ordered HgS$_{0.5}$Se$_{0.5}$ (P3m1), biaxial ε$_∥$ = +3%, (0001) plane by Stillinger-Weber (force field) -> mean atomic volume 27.4 A^3/atom
Cr5 W3 (Cmm2) by PET-OMat-S (machine-learned potential) -> enthalpy of formation 0.12 eV per atom
Fe2 Mn1 Ni7 Pt2 (Pmmm), +2% uniaxial strain parallel to [001] by PBE -> cell parameter a 3.621 Å, cell length b 3.638 Å, cell length c 11.11 Å, crystallographic density D$_x$ 10.98 g cm⁻³, mean nearest-neighbour distance 2.541 Å, minimum first-shell distance around Ni 2.516 Å
Cu2 Ga1 Mn1 Se4 (I$\bar{4}$), biaxial ε$_∥$ = -1.6%, (001) plane by PBE -> cell parameter a 5.541 Å, cell length c 11.61 Å, crystallographic density D$_x$ 5.289 g cm⁻³, mean nearest-neighbour distance 2.425 Å, minimum first-shell distance around Cu 2.412 Å, longest Cu–neighbour distance in the first coordination sphere 2.418 Å
LiFeP2O7 (P21), spins ferromagnetic by PBE (remark: doubtful) -> largest local magnetic moment (spin contribution) 4.078 μB; vs measured: LiFeP2O7 (P21): ordered moment 4.6 μB (for Fe, at 1.5 K)
Sb5 Sn1 (R32) by r²SCAN (remark: doubtful: it includes the strain energy of another functional's geometry) -> enthalpy of formation 0.36 eV per atom
TmCr2B2 (Cmcm) by PBE -> enthalpy of formation -0.12 eV per atom
In1 N4 Sc2 Y1 (Pmm2), biaxial ε$_∥$ = +2.4%, (001) plane by GW (G₀W₀@PBE) -> calculated bandgap energy 1.40 eV
HfZr4N5 (I4/m) by LDA -> density of electronic states g(E) within roughly 0.2 eV on either side of the Fermi level 0.308 states/eV per atom
NbN (Fm-3m), on the lattice of ZrN by vdW-DF-cx -> density of electronic states g(E) within roughly 0.2 eV on either side of the Fermi level 0.547 states/eV per atom, average Fermi velocity 7.403 10⁵ m/s, polycrystalline shear modulus in the Voigt-Reuss-Hill approximation 96.60 GPa, VRH-averaged elastic modulus E 248.9 GPa, elastic stiffness c11 410.6 GPa, elastic stiffness c12 88.68 GPa; vs measured: unstrained NbN (Fm-3m): shear modulus 165 GPa (Voigt average of elastic constants measured by neutron scattering), Young's modulus 400 GPa (sound velocity), C11 608 GPa (295 K, neutron scattering), C12 134 GPa (295 K, neutron scattering)
Bi2O2Se (I4/mmm) by PBEsol -> min. optical phonon freq. at Γ (imag. as negative) 55.53 cm⁻¹
MgI2O6 (P3), -0.8% biaxial strain in the (0001) plane by PBE+D3(BJ) -> elastic strain energy 0.750 meV atom⁻¹, half-trace of the in-plane stress tensor (compression negative) -0.937 GPa
Ge3Si (R3m), +1.2% biaxial strain in the (11-20) plane by PBE -> elastic strain energy 3.230 meV atom⁻¹, half-trace of the in-plane stress tensor (compression negative) 1.824 GPa
ordered PtPdGe$_{0.5}$Si$_{1.5}$ (Pm), pressure: 20 GPa by LDA -> density of electronic states g(E) within roughly 0.2 eV on either side of the Fermi level 0.230 states/eV per atom
CsCl-type CoFe, biaxial ε$_∥$ = -2%, (001) plane by MACE-MPA-0 (machine-learned potential) -> elastic strain energy 8.503 meV atom⁻¹, half-trace of the in-plane stress tensor (compression negative) -5.637 GPa
Ag3 Ni1 (P4/mmm) by PBEsol (remark: without LO-TO splitting) -> top zone-centre optical mode 222 cm⁻¹
SnAlGe2 (Pmm2) by r²SCAN -> calculated bandgap energy 0.00 eV
cobalt rhodite (Fd$\bar{3}$m), biaxial ε$_∥$ = -1%, (001) plane by MACE-MPA-0 (machine-learned potential) -> elastic strain energy 1.216 meV atom⁻¹, half-trace of the in-plane stress tensor (compression negative) -1.738 GPa
GaP (R-3m), -0.5% biaxial strain in the (11-20) plane by PBEsol (remark: without LO-TO splitting) -> top zone-centre optical mode 464 cm⁻¹; vs measured: unstrained GaP (zincblende, F-43m): highest zone-centre phonon 365 cm⁻¹ (quoted experimental phonon frequency)
ordered InGa$_{0.5}$Al$_{0.5}$O$_3$ (R3) by HSE03 -> calculated bandgap energy 3.53 eV
Mn2Fe2Ni (Fmm2) by LDA -> electronic DOS g(E$_F$) 1.606 states/eV per atom, electron spin polarization in an energy window around E$_F$ 26.70 %, largest local magnetic moment (spin contribution) 2.347 μB
cubic lead titanium oxide (Pm$\bar{3}$m) by HSE06 -> calculated bandgap energy 2.70 eV
ordered W$_{0.5}$Mo$_{0.5}$SSe (Pm), biaxial ε$_∥$ = +3%, (001) plane by r2SCAN+D3(BJ) -> mean atomic volume 20.0 A^3/atom
ordered In$_{0.5}$Ga$_{0.5}$Te (I222) by PBE0 (remark: doubtful: the step to a band edge, which was taken from another method's bands, may not hold here) -> calculated bandgap energy 1.19 eV
epsilon1-copper germanide (Pmmn) by SevenNet-0 (machine-learned potential) -> enthalpy of formation -0.01 eV per atom
C1 N1 Nb1 Ta1 (P4/mmm) by r²SCAN -> mean atomic volume 10.9 A^3/atom
As2 Ga1 In2 Sb1 (Imm2) by SCAN -> mean atomic volume 28.3 A^3/atom
PbSiS4 (I-4), at 1.5 GPa by PBEsol -> calculated bandgap energy 0.60 eV
Ag1 O4 Sr2 (I4/mmm), +0.5% uniaxial strain parallel to [100] by PBE (remark: doubtful) -> density of electronic states g(E) within roughly 0.2 eV on either side of the Fermi level 0.175 states/eV per atom
Cd1 Mg2 Te6 W1 (Pmmn) by PET-OMAD-S (machine-learned potential) (remark: without LO-TO splitting) -> top zone-centre optical mode 279 cm⁻¹
ordered Ba$_{0.5}$Ca$_{0.5}$TiO$_3$ (Fm$\bar{3}$m), biaxial ε$_∥$ = +3%, (110) plane by PBEsol -> crystallographic density D$_x$ 4.923 g cm⁻³, mean nearest-neighbour distance 2.126 Å, minimum first-shell distance around Ca 2.714 Å, longest Ca–neighbour distance in the first coordination sphere 2.848 Å, out-of-plane strain ε$_⊥$ for the (110) orientation -1.834 %
RuN (P-62m), on the lattice of TaN by revPBE -> density of electronic states g(E) within roughly 0.2 eV on either side of the Fermi level 1.072 states/eV per atom, electron spin polarization in an energy window around E$_F$ 5.56 %, largest local magnetic moment (spin contribution) 0.398 μB